DFT results

Compound; Symmetry; Case; observed; Method; Remark; Result
ordered In₀.₃₇₅Ga₀.₁₂₅Al₀.₅N; No. 8; neutral Va_N center (site 2 of 8), 32-atom cell; -; DFT (PBEsol); -; "theoretical largest spacing between adjacent energy levels near the Fermi level 0.970 eV; theoretical electronic gap between occupied and empty levels 0.000 eV"
HfScZr₆Sb₄P₄; No. 8; -; -; PET-OMAD-S (machine-learned potential); -; "transverse acoustic velocity vT in polycrystalline form 3.104 km/s; ΘD (elastic) 374.7 K"
YScAuAg intermetallic; No. 216; -; -; DFT (PBEsol); -; cell volume per atom 21 A^3/atom
ordered In₀.₁₂₅Ga₀.₅Al₀.₃₇₅N; No. 6; neutral Va_Ga center (site 4 of 4), 64-atom cell; -; SCAN+rVV10; -; "total magnetization of the cell 3.001 μ_B; highest spin magnetic moment among all atomic sites 0.567 μ_B"
WSi5C6; Pmm2; neutral C vacancy (site 2 of 4), 48-atom cell; -; r2SCAN meta-GGA; -; "mean radial shift ⟨Δr⟩ of the defect's first neighbours (negative if inward) 0.064 Å; maximum change in position of a host atom 0.174 Å"
barium hafnium arsenide BaHfAs₂; No. 194; -; -; DFT (PBEsol); without LO-TO splitting; maximum zone-center phonon frequency (no LO-TO splitting) 199 cm-1
SrHN (001); No. 63; 13.6 Å film; -; DFT-LDA; -; theoretical bandgap energy 1.2 eV
LaRhSn intermetallic; No. 189; (101̄0) surface, 19.3 Å film; -; r2SCAN+SOC; doubtful: it includes the strain energy of another functional's geometry; γ_surf 1.1 J/m2
cesium lithium rhodium chloride Cs₂LiRhCl₆; No. 164; S_Cl center, 1 in 18; -; r2SCAN meta-GGA; -; theoretical electronic gap between occupied and empty levels 0.649 eV
SnSi₆CGe₆; No. 1; neutral Va_Ge center (site 6 of 6), 28-atom cell; -; rMS-RPBEl; -; electronic density of states near the Fermi level (within about 0.4 eV) 0.186 states/eV per atom
rubidium rhenium chloride Rb₂ReCl₆; No. 225; (111) surface, 17.2 Å film; -; DFT (PBEsol); not the ground state; ionization energy 5.2 eV
uranium diboride; No. 191; neutral Oᵢ center, 36-atom cell, U-rich; -; MACE-MPA-0 (machine-learned potential); doubtful; formation enthalpy -0.4 eV
ordered Ag₃In₀.₅Al₀.₅; No. 148; Pb_In center, 1 in 4; -; r2SCAN meta-GGA; doubtful; substitutional energy 0.6 eV
ordered Hf₀.₅Zr₀.₅Sb₀.₅As₀.₅; No. 186; neutral Sb_As center, 32-atom cell; -; DFT (PBEsol); -; electronic density of states near the Fermi level (within about 0.4 eV) 0.300 states/eV per atom
RaSrNiWO₆; No. 216; S_O center, 1 in 24; -; DFT (PBEsol); not the ground state; substitutional energy 3.6 eV
potassium indium bromide KInBr₃; No. 147; Sr_K center (9-fold site), 1 in 8; -; r2SCAN meta-GGA; -; substitutional energy -0.8 eV
ZrTiZnGa intermetallic; No. 119; (100) surface, 8.3 Å film; -; r2SCAN+D3(BJ)-ATM; -; electronic density of states near the Fermi level (within about 0.2 eV) 0.978 states/eV per atom
calcium manganese iodide Ca₂MnI₆; -; Ag_Mn center in a sheet, 1 in 4; -; DFT-LDA; doubtful: the moment doesn't fit the electron count, so bands are partly filled on this k-mesh; "total magnetization of the cell 15.83 μ_B; highest spin magnetic moment among all atomic sites 4.745 μ_B"
CuIn3; P21/m; (110) surface, 3.5 Å film; -; HSE06 hybrid DFT; doubtful: it includes the strain energy of another functional's geometry; γ_surf 0.6 J/m2
CaAg2SnS4; I-42m; (100) surface, 9.2 Å film; -; optB88-vdW; doubtful: it includes the strain energy of another functional's geometry; γ_surf 0.8 J/m2
ytterbium aluminum germanide YbAl₂Ge₂; No. 164; neutral Va_Yb center, 30-atom cell, from the pure elements; -; r2SCAN meta-GGA; doubtful; formation enthalpy 3.0 eV
GdFe2B2; I4/mmm; (100) surface, 7.2 Å film; -; r2SCAN meta-GGA; -; net magnetization 2.1 Bohr magnetons per atom
MgCdZnO3; P-4m2; Cl substituting for O (next to 2 Cd and 2 Zn), 1 in 24; -; vdW-DF3-opt1; -; "theoretical largest spacing between adjacent energy levels near the Fermi level 0.716 eV; theoretical electronic gap between occupied and empty levels 0.000 eV"
nickel aluminate; No. 141; Ag_Ni center, 1 in 4; -; r2SCAN meta-GGA; -; "electronic density of states near the Fermi level (within about 0.4 eV) 0.326 states/eV per atom; spin polarisation of the electronic states near the Fermi level -84.71 %; total magnetization of the cell 7.001 μ_B; highest spin magnetic moment among all atomic sites 1.813 μ_B"
AgPd2Bi; P4/mmm; -; -; MS0; doubtful; electronic density of states near the Fermi level (within about 0.4 eV) 0.411 states/eV per atom
francium iron fluoride Fr₃FeF₆; No. 225; (110) surface, 10.1 Å film; -; r2SCAN meta-GGA; -; theoretical bandgap energy 2.4 eV
magnesium nitride; No. 206; Sr_Mg center, 1 in 24; -; MACE-MPA-0 (machine-learned potential); -; substitutional energy 1.5 eV
BaTiO3; Pm; neutral O vacancy (next to 1 Ti), 30-atom cell; undoped BaTiO3 (P4mm): band gap 3.2 eV; PBE0; doubtful: the moment doesn't fit the electron count, so bands are partly filled on this k-mesh; "theoretical largest spacing between adjacent energy levels near the Fermi level 2.774 eV; theoretical electronic gap between occupied and empty levels 0.000 eV; total magnetization of the cell 1.251 μ_B; highest spin magnetic moment among all atomic sites 0.155 μ_B"
W5Ir4Ni; P4/mmm; (110) surface, 5.8 Å film; -; r2SCAN meta-GGA; -; workfunction 4.7 eV
α-cristobalite silica (001); No. 92; 8.8 Å film; SiO2 (amorphous): electron affinity 0.9 eV (300 K, approximate); r2SCAN meta-GGA; -; CBM depth below vacuum 4.0 eV
Fe₂Pd intermetallic; No. 227; neutral Pd_Fe center, 24-atom cell; -; r2SCAN meta-GGA; -; "electronic density of states near the Fermi level (within about 0.4 eV) 0.556 states/eV per atom; spin polarisation of the electronic states near the Fermi level -52.63 %; total magnetization of the cell 45.38 μ_B; highest spin magnetic moment among all atomic sites 2.951 μ_B"
TaVB3; Cmcm; (001) surface, 7.6 Å film; -; DFT (PBEsol); -; workfunction 4.6 eV